First-principles data

Crystal, Symmetry, System, Method, Remark, Result, experiment
NiPtCo₂, "Amm2, No. 38", -, r2SCAN meta-GGA, -, maximum site-projected spin moment 2.051 μB, -
FeSc₃O₆, "Cmc2₁, No. 36", spins ferromagnetic, r2SCAN meta-GGA, -, maximum site-projected spin moment 3.935 μB, -
V₂Sc₂AsP₃O₁₆, "Cm, No. 8", spins ferromagnetic, r2SCAN meta-GGA, -, maximum site-projected spin moment 1.865 μB, -
Al₈Cu₄Np, "I4/mmm, No. 139", -, DFT (PBEsol), -, maximum site-projected spin moment 3.629 μB, -
TiMnF₆, "P1̄, No. 2", -, HLE16, -, maximum site-projected spin moment 4.727 μB, -
PtMnBa₂N, "P4/mmm, No. 123", at 4 GPa, DFT-LDA, "doubtful: differences from other cells or methods may come from unequal k-meshes, smearings or other settings", maximum site-projected spin moment 3.304 μB, -
Co₁₀Cu₂MoW₃, "P4/mmm, No. 123", at 5 GPa, DFT (PBEsol), doubtful: a reported test of magnetic order or of stability may not show what is said of it, maximum site-projected spin moment 0.552 μB, -
Fe₂Sr₂OSe₂F₂, "I4/mmm, No. 139", spins ferromagnetic, HSE06 hybrid DFT, -, maximum site-projected spin moment 3.578 μB, -
D019 GaFe₃, -, -3% biaxial strain in the (0001) plane, DFT (PBEsol), -, maximum site-projected spin moment 1.984 μB; mean biaxial stress (tension positive) -12.20 GPa, unstrained GaFe3 (Fm-3m): ordered moment = 1.7 μB (for Fe)
GaFeI₆, "Cm, No. 8", at 2 GPa, r2SCAN+D3(BJ), -, maximum site-projected spin moment 3.640 μB, -
MoCuO₄-III, -, -1% biaxial strain in the (001) plane, r2SCAN meta-GGA, -, maximum site-projected spin moment 0.665 μB; strain energy E_s 1.615 meV per atom; mean biaxial stress (tension positive) -2.064 GPa, -
NiCr, "Pm3̄m, No. 221", -, HSE06 hybrid DFT, -, maximum site-projected spin moment 3.472 μB, -